With PBE, we obtain for trigonal SrPb2MgNb2O9 (space group No. 164) a volume of 13.4 Å³/atom.
Calculations on monoclinic HfTiN2BrCl (space group No. 6) with SevenNet-0+D3(BJ) (machine-learned potential) yield a volume of 18.6 Å³/atom.
With PBEsol, we obtain for ZrN (space group P63/mmc) a volume of 11.7 Å³/atom. Experiment gives ZrN (Fm-3m) a volume of 11.99 Å³/atom (diffraction).
With PET-OMat-S (machine-learned potential), we obtain for NaCl-type aluminium antimonide a volume of 23.7 Å³/atom. Measurements on AlSb (F-43m) find a volume of 28.86 Å³/atom (diffraction).
With PBEsol, we obtain for orthorhombic Ga2AlSb3 (space group No. 44) a volume of 28.7 Å³/atom.
Calculations on monoclinic BaPbSn2S4 (space group No. 12) with PET-OMat-S (machine-learned potential) yield a volume of 28.1 Å³/atom.
Calculations on monoclinic Ni3Sb4 (space group No. 12) with PBEsol yield a volume of 18.2 Å³/atom.
Calculations on CrB-type strontium monosilicide with SevenNet-l3i5 (machine-learned potential) yield a volume of 27.9 Å³/atom. Experiment gives SrSi (Cmcm) a volume of 27.64 Å³/atom (diffraction).